compound, symmetry, case, method, remark, result, experiment
Mn2PtPd, "Pmmm, no. 47", "+3.6% [100] uniaxial strain, lateral dimensions fixed", DFT (PBEsol), -, calculated band-gap energy 0.00 eV, -
Rb2SrPbBr6, P21/c, -2.4% uniaxial strain along [100], DFT (PBE), -, unit cell dimension a 11.35 Å; cell parameter along the b axis 8.161 Å; unit cell dimension c 8.520 Å; ρ 3.977 g/cm^3; average nearest-neighbor distance ⟨dNN⟩ 3.125 Å; min. Rb–1NN distance 3.448 Å, -
rhombohedral CrCl3, "R-3, no. 148", -, r2SCAN+rVV10, -, volume 22.1 A^3/atom, CrCl3 (P3212): volume 22.60 Å³/atom (diffraction)
TiW2, "Fmmm, no. 69", -, DFT (PBE), -, ρ 14.22 g/cm^3; average nearest-neighbor distance ⟨dNN⟩ 2.742 Å; unit cell dimension a 3.175 Å; cell parameter along the b axis 4.526 Å; unit cell dimension c 13.51 Å; ⟨d⟩ from the Ti site to its 8 NNs 2.766 Å, -
zincblende GaN, "F-43m, no. 216", -, HSE06 hybrid DFT, -, calculated band-gap energy 3.04 eV, "band gap 3.3 eV (zincblende, 0 K)"
A15 V3Pd, "Pm-3n, no. 223", -, DFT (PBE), -, density of states N(E) averaged over approximately EF ± 0.2 eV 1.538 states/eV per atom, -
Bi3AlO6, "R3, no. 146", -, DFT (PBE), -, formation energy -1.52 eV per atom, -
Sr2OsO2S2, "Imm2, no. 44", -, vdW-DF-C09, -, density of states N(E) averaged over approximately EF ± 0.2 eV 0.355 states/eV per atom, -
MnFe2Pt9, "P4/mmm, no. 123", -, r2SCAN meta-GGA, -, density of states N(E) averaged over approximately EF ± 0.4 eV 0.695 states/eV per atom; spin polarization P close to the Fermi level -11.71 %; maximum local spin moment 4.082 Bohr magnetons, -
La2Ni2Ga3Al, "Amm2, no. 38", -, MACE-MPA-0 (machine-learned potential), -, volume 20.3 A^3/atom, -
Cd2AsI, "R-3m, no. 166", -, MACE-MPA-0 (machine-learned potential), -, volume 28.0 A^3/atom, -
ZrSiO4, P21/c, -, MACE-MPA-0+D3(BJ) (machine-learned potential), -, volume 10.2 A^3/atom, ZrSiO4 (I41/amd): volume 10.93 Å³/atom (diffraction)
V2HfTa2C5, "Immm, no. 71", "biaxial ε∥ = +0.8%, (010) plane", r2SCAN meta-GGA, "doubtful: the k-mesh, or the interpolation on it, may be too coarse", density of states N(E) averaged over approximately EF ± 0.2 eV 0.364 states/eV per atom, -
Sr2ScNbO6, P4/mmm, -, DFT (PBE), -, calculated band-gap energy 0.86 eV, -
In2GaN3, "Pm, no. 6", uniaxial [010] strain of +1.2%, DFT (PBEsol), -, longest Ga–X distance (X = first-shell neighbor) 2.019 Å; average transverse strain -0.361 %, -
InGaNAs, P3m1, -, DFT (PBEsol), -, DOS at the Fermi level 0.342 states/eV per atom; Fermi-surface average of vF 4.482 10⁵ m/s, -
TaRuSb, "F-43m, no. 216", -, PET-OMat-S+D3(BJ) (machine-learned potential), -, bulk elastic modulus 211 GPa, -
BeCu3O4, "Cm, no. 8", -, MACE-MPA-0 (machine-learned potential), -, volume 10.2 A^3/atom, -
Re2S3Se, "P3m1, no. 156", -, PBE+D3(BJ), -, formation energy -0.33 eV per atom, -
Pt2Co2GeSi3, "Pm, no. 6", -, DFT (PBEsol), -, volume 13.4 A^3/atom, -
SrPbSnTiO6, "I-4, no. 82", "biaxial ε∥ = -1.5%, (100) plane", PET-OMat-S (machine-learned potential), -, volume 12.9 A^3/atom, -
Pb2MgMoO6, I4/m, -, DFT (PBE), without LO-TO splitting, highest optical phonon frequency at Γ 753 1/cm, -
NbTi3O8, "C2/m, no. 12", "biaxial ε∥ = -1%, (001) plane", GFN1-xTB (tight binding), -, density of states N(E) averaged over approximately EF ± 0.4 eV 0.392 states/eV per atom; strain-induced change in total energy 1.266 meV/atom; average in-plane stress (tensile positive) -2.350 GPa, -
SnGeO4, "Cmmm, no. 65", strained +0.75% in shear between [010] and [001], DFT (PBE), -, average nearest-neighbor distance ⟨dNN⟩ 1.949 Å; min. O–1NN distance 1.909 Å; longest O–X distance (X = first-shell neighbor) 2.108 Å, -